Calculated properties

Crystal & Space group & experiment & Method & Result \\
\hline
FeTiF$_6$ & P$\bar{1}$, triclinic & - & r²SCAN+U & first-order pressure coefficient of the electronic gap 4.8 meV/GPa; computed volumetric deformation potential of the energy gap -0.06 eV; computed V(∂E$_g$^dir/∂V) -0.10 eV; logarithmic derivative of the magnetic moment with respect to volume 0.01; K 12.4 GPa \\
1T-ZrS2 & P-3m1 & bulk modulus 32.7 GPa (powder, synchrotron XRD without pressure medium) & r²SCAN+rVV10 & first-order pressure coefficient of the electronic gap -141 meV/GPa; computed volumetric deformation potential of the energy gap 4.11 eV; computed V(∂E$_g$^dir/∂V) 3.51 eV; K 29.1 GPa \\
AgCuFeF$_6$ & C2/c, monoclinic & - & r²SCAN+U & first-order pressure coefficient of the electronic gap -68.8 meV/GPa; computed volumetric deformation potential of the energy gap 2.87 eV; computed V(∂E$_g$^dir/∂V) 2.84 eV; logarithmic derivative of the magnetic moment with respect to volume 0.05; K 41.8 GPa \\
BaYAgTe3 & P21/m & - & r²SCAN+rVV10 & first-order pressure coefficient of the electronic gap -61.2 meV/GPa; computed volumetric deformation potential of the energy gap 2.22 eV; computed V(∂E$_g$^dir/∂V) 1.52 eV; K 36.3 GPa \\
Rb$_2$CeMnO$_4$ & P2/m, monoclinic & - & r²SCAN+U & first-order pressure coefficient of the electronic gap -20.7 meV/GPa; computed volumetric deformation potential of the energy gap 1.68 eV; computed V(∂E$_g$^dir/∂V) 1.68 eV; logarithmic derivative of the magnetic moment with respect to volume 0.03; K 81.2 GPa \\
BaTa$_2$N$_4$ & Cc, monoclinic & - & DFT (r2SCAN) & first-order pressure coefficient of the electronic gap 1.8 meV/GPa; computed volumetric deformation potential of the energy gap -0.05 eV; K 31.2 GPa \\
4H-Ge & P6$_3$/mmc, hexagonal & Ge (Fd-3m): pressure slope of the gap 50 meV/GPa (indirect); Ge (diamond, Fd-3m): bulk modulus 75 GPa (300 K) & DFT (r2SCAN) & first-order pressure coefficient of the electronic gap 43.0 meV/GPa; computed volumetric deformation potential of the energy gap -3.07 eV; computed V(∂E$_g$^dir/∂V) -3.07 eV; K 71.5 GPa \\
Zn2BrCl3 & Pmm2 & - & r²SCAN+rVV10 & first-order pressure coefficient of the electronic gap 53.8 meV/GPa; computed volumetric deformation potential of the energy gap -1.02 eV; computed V(∂E$_g$^dir/∂V) -0.58 eV; K 18.9 GPa \\
SnAgLa3S7 & P6_3 & - & DFT (r2SCAN) & first-order pressure coefficient of the electronic gap -0.5 meV/GPa; computed volumetric deformation potential of the energy gap 0.03 eV; computed V(∂E$_g$^dir/∂V) 0.07 eV; K 60.6 GPa \\
Ba3YScS6 & R-3c & - & r²SCAN+rVV10 & first-order pressure coefficient of the electronic gap -17.0 meV/GPa; computed volumetric deformation potential of the energy gap 0.95 eV; computed V(∂E$_g$^dir/∂V) 1.06 eV; K 55.7 GPa \\
Rb2CdSnTe4 & I-42m & - & r²SCAN+rVV10 & first-order pressure coefficient of the electronic gap -76.1 meV/GPa; computed volumetric deformation potential of the energy gap 1.51 eV; computed V(∂E$_g$^dir/∂V) 0.82 eV; K 19.9 GPa \\
Mg$_2$ZrSnO$_6$ & R3, rhombohedral & - & DFT (r2SCAN) & first-order pressure coefficient of the electronic gap 37.0 meV/GPa; computed volumetric deformation potential of the energy gap -6.27 eV; computed V(∂E$_g$^dir/∂V) -5.92 eV; K 169 GPa \\
Sr$_3$Ca$_2$Si$_2$N$_6$ & C2/c, monoclinic & - & DFT (r2SCAN) & first-order pressure coefficient of the electronic gap 44.3 meV/GPa; computed volumetric deformation potential of the energy gap -4.22 eV; computed V(∂E$_g$^dir/∂V) -4.38 eV; K 95.2 GPa \\
Na$_3$Ca$_3$InP$_4$ & P6$_3$mc, hexagonal & - & DFT (r2SCAN) & first-order pressure coefficient of the electronic gap -25.5 meV/GPa; computed volumetric deformation potential of the energy gap 1.04 eV; computed V(∂E$_g$^dir/∂V) 1.04 eV; K 41.0 GPa \\
Mg$_2$FeNbO$_6$ & R3, rhombohedral & - & r²SCAN+U & first-order pressure coefficient of the electronic gap 4.6 meV/GPa; computed volumetric deformation potential of the energy gap -0.79 eV; logarithmic derivative of the magnetic moment with respect to volume 0.06; K 171 GPa \\
YSbO2S & P21/m & - & DFT (r2SCAN) & first-order pressure coefficient of the electronic gap -45.0 meV/GPa; computed volumetric deformation potential of the energy gap 3.44 eV; computed V(∂E$_g$^dir/∂V) 2.48 eV; K 76.4 GPa \\
CuFe$_2$(P$_2$O$_7$)$_2$ & P2$_1$/c, monoclinic & - & r²SCAN+U & first-order pressure coefficient of the electronic gap 18.9 meV/GPa; computed volumetric deformation potential of the energy gap -1.15 eV; logarithmic derivative of the magnetic moment with respect to volume 0.02; K 60.6 GPa \\
RbBiBr$_4$ & C2/c, monoclinic & - & r²SCAN+rVV10 & first-order pressure coefficient of the electronic gap -301 meV/GPa; computed volumetric deformation potential of the energy gap 2.56 eV; computed V(∂E$_g$^dir/∂V) 3.41 eV; K 8.5 GPa \\
beta-K2SO4-type Rb$_2$CoCl$_4$ & - & - & r²SCAN+U+rVV10 & first-order pressure coefficient of the electronic gap -68.2 meV/GPa; computed volumetric deformation potential of the energy gap 1.10 eV; computed V(∂E$_g$^dir/∂V) 1.00 eV; logarithmic derivative of the magnetic moment with respect to volume 0.00; K 16.1 GPa \\
CoGa2O4 & Imma & - & r²SCAN+U & first-order pressure coefficient of the electronic gap 20.5 meV/GPa; computed volumetric deformation potential of the energy gap -4.20 eV; computed V(∂E$_g$^dir/∂V) -4.20 eV; logarithmic derivative of the magnetic moment with respect to volume 0.07; K 205 GPa \\
Rb$_2$LiVS$_4$ & Fddd, orthorhombic & - & r²SCAN+rVV10 & first-order pressure coefficient of the electronic gap -44.2 meV/GPa; computed volumetric deformation potential of the energy gap 0.81 eV; computed V(∂E$_g$^dir/∂V) 0.81 eV; K 18.3 GPa \\
Bi$_3$AlMo$_2$O$_{12}$ & C2/c, monoclinic & - & DFT (r2SCAN) & first-order pressure coefficient of the electronic gap -78.2 meV/GPa; computed volumetric deformation potential of the energy gap 6.56 eV; computed V(∂E$_g$^dir/∂V) 6.14 eV; K 83.9 GPa \\
chalcopyrite CuGaS$_2$ & - & pressure slope of the gap 34 meV/GPa (300 K, A transition), bulk modulus 97 GPa & DFT (r2SCAN) & first-order pressure coefficient of the electronic gap 63.3 meV/GPa; computed volumetric deformation potential of the energy gap -5.44 eV; computed V(∂E$_g$^dir/∂V) -5.44 eV; K 85.9 GPa \\
MgScGaS$_4$ & Pnma, orthorhombic & - & DFT (r2SCAN) & first-order pressure coefficient of the electronic gap -28.6 meV/GPa; computed volumetric deformation potential of the energy gap 1.82 eV; computed V(∂E$_g$^dir/∂V) 1.63 eV; K 63.9 GPa \\